When CaRu2O6 (P-31m) is calculated with r2SCAN meta-GGA, the modulus of rigidity is 49 GPa and the Young modulus is 129 GPa.
We ran rev-vdW-DF2 on Se₁₂Zr₇ (P3̄1m, no. 162) and found that its formation energy from the elements is -1.38 eV per atom.
We ran r2SCAN meta-GGA on In₃NaS₅ (Pbam, no. 55) and found that its magnetic moment is 0.00 Bohr magnetons per atom.
We ran r2SCAN+U on O₆TiV₂ (P4₂/mnm, no. 136) and found that its formation energy from the elements is -2.73 eV per atom.
Measurements on SiZr (Cmcm) find a volume of 17.49 Å³/atom (diffraction). We ran r2SCAN meta-GGA on SiZr (I4₁/amd, no. 141) and found that its volume is 17.6 A^3/atom.
We ran r2SCAN meta-GGA on the (131) surface of VW4Mo4 (Fmmm) and found that its electron work function is 4.28 eV.
Experiment gives BCr (I41/amd) a density of 6200 kg/m³ (tetragonal). We ran GGA-PBEsol on tetragonal BCr and found that its volumetric mass density is 6.42 g/cm^3, its E_compound − E_competing phases is -67 meV/atom and its electronic DOS g(EF) is 0.50 per eV per atom.
We ran Meep, on r2SCAN with the gap of G0W0 from r2SCAN on Br₂Ca₂Te (R3m, no. 160) (gap: G0W0, wavelength: 193, period: 100, width: 30, height: 150) and found that its wire-grid polarizer extinction ratio at 193 nm is 22.9 dB and its optical transmission through the wire-grid polarizer (WGP) at 193 nm is 31 %.